Computed values

At the DFT-PBEsol level, PrMn2GeSi [I4mm] shows a V/N of 16.0 A^3/atom.

As measured, IrGe (Pnma) has a volume of 15.37 Å³/atom (diffraction). According to rMS-RPBEl, IrGe [P213] has a V/N of 14.4 A^3/atom.

At the optB86b-vdW level, ScZrSi2Bi2 [P4mm, tetragonal] shows a V/N of 21.7 A^3/atom.

According to TM, vacancy-ordered double perovskite cesium zirconium bromide has a V/N of 34.6 A^3/atom.

According to DFT-PBEsol, Mg4PtAgGe2 [P-6m2, hexagonal] has a V/N of 18.4 A^3/atom.

According to DFT-HSE06, HfNbC2 [R3m] has a V/N of 12.0 A^3/atom.

In experiments on Cs2MgH4 (Pnma), the volume is 23.59 Å³/atom (diffraction). At the DFT-PBEsol level, Cs2MgH4 [I4/mmm, tetragonal] shows a V/N of 18.7 A^3/atom.

According to DFT-HSE06, Ga7P2As2Sb3 [R3m, rhombohedral] has a V/N of 24.7 A^3/atom.

According to PET-OMAD-S (machine-learned potential), Ta3Al5 [Cmmm] has a V/N of 16.0 A^3/atom.

According to DFT-r2SCAN, La4Cr4SeS [C2/m, monoclinic] (remark: not the ground state; doubtful) has a V/N of 23.4 A^3/atom.

At the DFT-r2SCAN level, ZrSn5N8 [R-3m] shows a V/N of 13.3 A^3/atom.

According to DFT-HSE06, LiSrZnF6 [P312, trigonal] ((0001) biaxial strain, ε = +1.5%) has a V/N of 13.8 A^3/atom.